DFT results

BaRhGe3 (space group I4mm)
functional: DFT-r2SCAN
lattice constant a: 4.543 Å
lattice constant c: 10.288 Å
observed: a = 4.524, c = 10.274 Å

F-terminated Si(100)-(2×1) (one F per dimer atom), etch step F2(g) → F (on a further Si) + F (on the site's neighbour Si and a further Si), with the surface's Si-Si parted (the first reaction of F2 near the C-Si back bond of (*Si)2CF2; once the site has reacted with 1 F2; C in place of the reacting Si atom), simulation box with 1.18 nm² in-plane area
functional: r2SCAN+rVV10
zero-point correction to the adsorption energy before reaction: 0.02 eV
zero-point correction to the reaction energy (from the separated reactants to the product): 0.06 eV

Heusler ScCu2In, geometry optimized at the r²SCAN level
functional: HSE06 + Boltzmann transport with a constant relaxation time
remark: the same calculation in r2SCAN missed its lab check on Hall coefficients for a constant mean free path; the mean Hall coefficient's sign depends on the scattering that is assumed
ordinary weak-field Hall coefficient at 295 K (negative if electron-like): -0.644 ×10⁻¹⁰ m³/C

amorphous InGaZnO4 with a low mass density of 5.24 g cm⁻³, Ga atom (bonded to 4 O at 1.82 to 1.90 Å), defect-free, melt-quenched sample 7
functional: r2SCAN with semicore states
remark: such values missed their lab check; a learned potential made the glass
quadrupole coupling C_Q of ⁷¹Ga: 21.4 MHz

substrate-free ZrO2 film with a thickness of 6 cation layers, cut parallel to the (001) plane of the polar Pca21 crystal, bulk polarization along c, 1×2 supercell, OH⁻ on the positive termination and H⁺ on the negative one, each at a coverage of 2 per 53 Å² cell
functional: one-shot HSE06 on r2SCAN+rVV10 orbitals and geometries
remark: not checked against measurements; sensitive to the arrangement of H; the k-mesh can miss a band edge
ionisation energy (polarization's positive face): 7.55 eV
ionisation energy (polarization's negative face): 6.64 eV
electron affinity (polarization's positive face): 2.22 eV
electron affinity (polarization's negative face): 1.30 eV
calculated band gap (counting any surface states): 5.3 eV

F adatom overlayer on Co(0001), slab area 0.85 × 10⁻¹⁴ cm² per cell
functional: rev-vdW-DF2
remark: not checked against measurements
mean formation energy per adsorbate (15.3 per nm², against F2(g)): -2.91 eV
mean formation energy per adsorbate (18.8 per nm², against F2(g)): -2.69 eV

4H-SiC, P dopant on a Si site neighboring interstitial H (P(Si)–H(i)), quasi-cubic (k) Si site, total magnetic moment 0 μB for q = +2 and 1 μB for q = +1, metastable configuration for q = +1
functional: HISS + one-dimensional multiphonon theory with HSE06 coupling
remark: one charge is never the lowest (negative U); it has rearranged away from the named sites; the pair isn't bound at some charges; one vibration describes it poorly; from an extrapolated curve; near or past the s-wave limit, so it only shows fast capture; such values missed their lab check badly, and real capture can be far faster
direct multiphonon capture cross-section at 300 K (electron capture at charge +2): 1.2e-12 cm²

SiO2 (amorphous, surface OH: 4.1 nm⁻²), band of the rock of CH3 bonded to C (mixed with the C-C stretch of CH2 bonded to C and Si; the lower in wavenumber of 2 such; one mode per cell) at the reacting site after the step O-H* + Si(nPr)Cl3 → O-Si(nPr)Cl2* + HCl, computational cell 1.5 nm² in area
functional: r2SCAN+rVV10
remark: such values missed their lab check in r2SCAN+rVV10; one small patch, and a learned potential made the glass; the product may have lower forms
harmonic wavenumber: 908 cm-1

Si adatom on the Ru/Si-terminated (110) surface of CsCl-type RuSi, ideal, unreconstructed surface
functional: DFT-r2SCAN
remark: not checked against measurements
Vineyard attempt frequency (across [001]): 3.1 THz
magnitude of the saddle's imaginary frequency (across [001]): 2.6 THz

Cl/AlN(10-10) with 13.0 Cl atoms nm⁻² adsorbed on the originally clean surface, periodic surface cell, 0.93 nm² in area
functional: r2SCAN+rVV10
remark: a rebuilt layer, which a real surface needn't reach
shift of the vacuum level from the unmodified surface (against the potential deep in the slab): 2.44 eV

polar orthorhombic HfO2 (space group Pca21), F dopant on an O site (F(O)), 3-fold Hf-coordinated O site, mean distance 2.10 Å, total magnetic moment 0 μB for q = +1 and 1 μB for q = 0
functional: DFT-r2SCAN
remark: one charge is never the lowest (negative U); from an extrapolated curve; such barriers missed their lab check, and real ones can be far lower
classical capture barrier from the configuration-coordinate curves (electron capture at charge +1): 0.12 eV
Marcus capture barrier (electron capture at charge +1): 0.16 eV

single Rh atom on freestanding pristine monolayer 1T-TiS2, as adsorbed, periodic sheet model with 48 atoms
functional: r2SCAN+rVV10
work function (on the atom's side): 5.83 eV

gas-phase reaction Zr(iBu)(NMe2)3 → ZrH(NMe2)3 + Me2C=CH2
functional: transition-state theory on PBE0-D3(BJ)
remark: not checked against measurements
log10 of the high-pressure rate constant in s⁻¹ (200 °C): -0.6
log10 of the high-pressure rate constant in s⁻¹ (300 °C): 1.8
log10 of the high-pressure rate constant in s⁻¹ (400 °C): 3.5

a-In–Ga–Zn–O with cation ratio In:Ga:Zn = 3:1:2, Zn atom (bonded to 4 O; 3.16 Å from the defect) at interstitial H (charge +1; as a hydroxyl; nearest metals Zn at 2.4 Å, In at 2.5 Å, Ga at 2.6 Å, Ga at 2.9 Å and In at 2.9 Å)
functional: DFT-r2SCAN
remark: not checked against measurements; a learned potential made the glass; includes a lasting rearrangement of the glass; without the cell's charged background, about 0.2 eV higher per unit of positive charge; with the core hole its sign may differ
initial-state Zn 1s binding-energy shift (relative to its element's mean in the defect-free film): -0.06 eV
initial-state Zn 1s binding-energy shift (relative to the same atom without the defect): 0.06 eV

Si0.5Ge0.5(100)-(2×1), with one F on each dimer atom, etch step (*Ge)2GeF2 → the surface without it + GeF2(g) (GeF2 leaving; once the site has reacted with 1 F2), 1.22 nm² cell
functional: RPBE//r2SCAN+rVV10
remark: r2SCAN+rVV10 missed its lab check on barriers; one random arrangement of the alloy
activation barrier: 0.84 eV
reverse barrier (from an intermediate): 0.46 eV
overall barrier (largest rise from any state to a later one, desorption included): 1.19 eV

reaction ScCpCl* → Sc(Cp)* + Cl* on Sc/Si-terminated ScSi(010) (axes c < a < b)
functional: r2SCAN+rVV10//rev-vdW-DF2
remark: the same calculation in rev-vdW-DF2 missed its lab check; the program warned about an electronic state
activation barrier from the adsorbed reactant: 0.85 eV

β-Si3N4(0001) with 6.0 Cl and 6.0 NH per nm², band of the bend of NH bonded to two Si (mixed with the antisymmetric Si-N stretch of NH bonded to two Si; 9 modes per cell), 1.5 nm² cell
functional: DFT-PBEsol
remark: such values missed their lab check in r2SCAN+rVV10
harmonic wavenumber (intensity-weighted mean): 1139 cm-1

AlCl3 adsorbed on GaN(10-10) with one OH on each top Ga and one H on each top N, coverage 1.01 per nm², reacted: split into AlOHCl2 (with OH from the surface, on O) and Cl (on Ga), 1 Al-Cl bond opened
functional: ωB97M-V//r2SCAN+rVV10
remark: not checked against measurements; counts from the monomer, though the vapour can be largely dimers; other products may be lower
reactive adsorption energy from the gas (negative if exothermic): -2.65 eV

the aqueous cleavage of the Si-N bond of Si(NH2)3-N(CH3)2 (a cluster model of SiCN) by H3PO4, 3 further explicit waters, etchant at 1 mol/L, associative path
functional: ωB97M-V/SMD//B3LYP-D4
remark: this method missed its lab check; the change with temperature is unreliable; probably overstates the barrier, as another protonated group would leave first; ωB97M-V's Si-N barriers are far below those from measured etch rates
Gibbs energy barrier at 80 °C (largest rise from the reactants or any minimum reached first): 48.2 kJ/mol
log10 of the Eyring rate per bond in s⁻¹ (80 °C, 1 mol/L of etchant): 5.7
Gibbs energy barrier at 160 °C (largest rise from the reactants or any minimum reached first): 48.0 kJ/mol
log10 of the Eyring rate per bond in s⁻¹ (160 °C, 1 mol/L of etchant): 7.2

hexagonal La2O3 (space group P-3m1), Zn on La's site
functional: r2SCAN with HSE06 band edges
remark: r2SCAN misplaces the host's 4f levels; the host's gap may be too narrow; the carriers probably lie mostly on the host's atoms; this method missed its lab check
transition level above valence band (+1/-1): 1.21 eV
transition level below conduction band (+1/-1): 4.07 eV
transition level above valence band (-1/-3): 4.59 eV
transition level below conduction band (-1/-3): 0.69 eV

gaseous LuI3, name: lutetium triiodide
functional: ωB97X-D3(BJ)
zero-point energy: 0.044 eV

polar orthorhombic (Pca21) ZrO2 with Te on 6.25% of the cation sites, stress-free, one quasi-random Zr30Te2O64 cell
functional: DFT-r2SCAN
remark: not checked against measurements
mean optical permittivity: 5.15

corundum (Al2O3), Ni dopant on an Al site (Ni(Al)), charge state +1, free-carrier scattering neglected, defect concentration 1 × 10²⁰ cm⁻³, directionally averaged
functional: r2SCAN + T-matrix and Boltzmann transport
remark: this method missed its lab check on dopants that give free carriers; the defect's scattering is probably a little low
lattice thermal conductivity at 200 K: 65.6 W/(m K)
lattice thermal conductivity at 400 K: 25.3 W/(m K)
lattice thermal conductivity at 600 K: 16.4 W/(m K)

bare (0001) face of ruthenium, isopropoxodimethylaluminium adsorbed on a full inhibitor layer of acetylacetone (enol) (bound by Hacac → C5H7O2* + ½ H2; 2.5 per nm²), less one molecule per cell,, 1.57 nm² of surface per supercell
functional: rev-vdW-DF2//r2SCAN+rVV10
remark: not checked against measurements
molecular adsorption energy (negative if bound): -1.39 eV